DFT results

YCrF₆ [R3̄, rhombohedral], under biaxial strain of -1.5% in the (0001) plane by r2SCAN+rVV10 → net magnetic moment μ 0.4 μB per atom
1T-VS2 [P-3m1], +1.12% shear strain between [11-20] and [0001] by HSE12 → net magnetic moment μ 0.3 μB per atom
FePt [P4/nmm, tetragonal] by LDA (VWN) → net magnetic moment μ 1.5 μB per atom [measured: FePt (L1_0, P4/mmm): saturation moment per atom 1.7 μB (approximate value, magnetometry)]
CoAuAg₂ [R3m, rhombohedral] by HSE06 hybrid DFT → net magnetic moment μ 0.5 μB per atom
EuZnSi [P6₃/mmc, hexagonal] by PBEsol+SOC → net magnetic moment μ 2.3 μB per atom
MnAu₅ [P6̄2m, hexagonal], P = 6 GPa by r2SCAN meta-GGA → net magnetic moment μ 0.7 μB per atom
cubic LaFeO₃ by AM05 → net magnetic moment μ 0.6 μB per atom [measured: LaFeO3 (orthorhombic perovskite, Pnma): saturation moment per atom 0.0088 μB (single crystal, in a saturating field, weak ferromagnetic moment of canted antiferromagnet)]
Hf₂TiSb [P4/mmm, tetragonal] by MS1 → net magnetic moment μ 0.4 μB per atom
Mn₃Ga [Fm3̄m, cubic] by r2SCAN meta-GGA → net magnetic moment μ 1.0 μB per atom [measured: Mn3Ga (cubic D0_3, Fm-3m): saturation moment per atom 0.133 μB (film, 300 K, on V-buffered MgO, possible atomic disorder)]
Eu₂Bi₃ [Immm, orthorhombic] by HSE06 hybrid DFT → net magnetic moment μ 2.8 μB per atom
L12 CrPd₃ by r2SCAN meta-GGA (remark: not the ground state) → net magnetic moment μ 0.8 μB per atom
Mn₂CoSn [F4̄3m, cubic], under biaxial strain of -1% in the (111) plane by r2SCAN meta-GGA (remark: doubtful: a reported test of magnetic order or of stability may not show what is said of it) → net magnetic moment μ 2.2 μB per atom [measured: unstrained Mn2CoSn (F-43m): saturation moment per atom 0.745 μB (polycrystal, 5 K, SQUID)]
ScTiAg2 [Pmma] by HSE06 hybrid DFT → net magnetic moment μ 0.4 μB per atom
WHfVO₆ [P312, trigonal] by GGA-PBEsol (remark: not the ground state) → net magnetic moment μ 0.3 μB per atom
Co3PtN [Pm-3m] by LDA (VWN) → net magnetic moment μ 1.0 μB per atom
SrMn₂Bi₂ [I4/mmm, tetragonal], P = 0.5 GPa by r2SCAN meta-GGA → net magnetic moment μ 0.0 μB per atom
CoPt3 [Pm-3m] by r2SCAN meta-GGA → net magnetic moment μ 0.8 μB per atom [measured: saturation moment per atom 0.61 μB]
InGeCrF₆ [P3, trigonal], -1.5% uniaxial strain parallel to [112̄0] by TPSSh → net magnetic moment μ 0.3 μB per atom
Ti₃Zn₂Cd [Cmmm, orthorhombic] by SOGGA → net magnetic moment μ 0.2 μB per atom
Ni₃NCl₂I [Pm, monoclinic] by GGA-PBEsol → net magnetic moment μ 0.1 μB per atom
Dy₂AsO₂ [I4/mmm, tetragonal] by mBEEF → net magnetic moment μ 2.0 μB per atom
TaCo [Pm3̄m, cubic] by HSE06 hybrid DFT (remark: not the ground state) → net magnetic moment μ 1.0 μB per atom
CrAu₃ [Pm3̄m, cubic] by WC → net magnetic moment μ 1.1 μB per atom
Ni2As2O7 [C2/m], at 15 GPa by LDA+U → net magnetic moment μ 0.4 μB per atom
VAl₂F₄ [I4/mmm, tetragonal] by LDA+SOC → net magnetic moment μ 0.3 μB per atom
Ba₂ZrMnO₆ [Fm3̄m, cubic] by PBEsol+U (remark: not the ground state) → net magnetic moment μ 0.3 μB per atom
MnRh2Sb [Fm-3m], on the lattice of MnCo2Sb by LDA (VWN) → net magnetic moment μ 1.1 μB per atom
Na₂CrSnI₆ [R3, rhombohedral] by DFT-LDA → net magnetic moment μ 0.4 μB per atom
Rh₂AgCu₃ [P4/mmm, tetragonal] by r2SCAN meta-GGA → net magnetic moment μ 0.3 μB per atom
Sc₂Co₂MnFeGe₄ [C222, orthorhombic] by r2SCAN meta-GGA (remark: not the ground state) → net magnetic moment μ 0.9 μB per atom
TiMn₂S₆ [P3̄m1, trigonal] by r2SCAN+SOC → net magnetic moment μ 0.7 μB per atom
GdAgGa₂Al [I4̄m2, tetragonal] by GGA-PBEsol → net magnetic moment μ 1.4 μB per atom